Simulation summary

Task: estimate the r2SCAN result for In2SnGeTe4 [P2/m].
Answer: atomic volume 29.8 A^3/atom

Task: estimate the MACE-MPA-0 (machine-learned potential) result for Sr$_{3}$PbSn$_{2}$O$_{9}$ [P$\bar{3}$m1].
Answer: atomic volume 14.5 A^3/atom

Task: estimate the CHGNet 0.3.0 (machine-learned potential) result for FeGaO$_{4}$ [I4$_{1}$md] (biaxially strained by +0.8% in the (001) plane).
Answer: atomic volume 10.5 A^3/atom

Task: estimate the HSE06 result for NbRu$_{2}$Zn [Fm$\bar{3}$m].
Answer: atomic volume 14.4 A^3/atom

Task: estimate the MACE-MPA-0 (machine-learned potential) result for Sr$_{2}$Al$_{2}$O$_{5}$ [Immm].
Answer: atomic volume 20.3 A^3/atom

Q: What does PBEsol give for Mg$_{3}$ZnO$_{4}$ [Pmmm] (biaxially strained by -1% in the (100) plane)?
A: The atomic volume is 9.3 A^3/atom.

Q: What does MACE-MPA-0 (machine-learned potential) give for Ca$_{3}$NiMnO$_{6}$ [R$\bar{3}$c] (biaxially strained by -1.2% in the (11$\bar{2}$0) plane) (remark: not the ground state)?
A: The atomic volume is 11.7 A^3/atom.

Q: What does r2SCAN give for Pt$_{3}$Al [Pm$\bar{3}$m] (biaxially strained by -1% in the (111) plane)?
A: The atomic volume is 14.6 A^3/atom.

Task: estimate the PBEsol result for Zr2InB [R-3m].
Answer: atomic volume 18.9 A^3/atom

Q: What does rMS-RPBEl give for MnSiN$_{2}$ [P6$_{3}$/mmc] (remark: not the ground state)?
A: The atomic volume is 10.2 A^3/atom.
Experimentally, MnSiN2 (Pna21) has a volume of 10.83 Å³/atom (diffraction).

Q: What does MACE-MPA-0 (machine-learned potential) give for TaCo$_{3}$Al$_{2}$ [P4/mmm]?
A: The atomic volume is 12.5 A^3/atom.

Task: estimate the HSE06 result for Pb$_{3}$MoO$_{6}$ [C2/m].
Answer: atomic volume 15.5 A^3/atom

Q: What does r2SCAN give for VSe [P6$_{3}$/mmc] (remark: not the ground state)?
A: The atomic volume is 19.3 A^3/atom.
In experiments on VSe (P63/mmc), the volume is 16.59 Å³/atom (diffraction).

Q: What does PBEsol give for MgZn3TeSe3 [Cm]?
A: The atomic volume is 24.8 A^3/atom.

Task: estimate the HSE06+D3 result for rhombohedral YOCl.
Answer: atomic volume 19.4 A^3/atom
Experimentally, YOCl (P4/nmm) has a volume of 16.75 Å³/atom (diffraction).

Q: What does MACE-MPA-0 (machine-learned potential) give for CsFeSb [P4/nmm] (external pressure of 2 GPa)?
A: The atomic volume is 28.7 A^3/atom.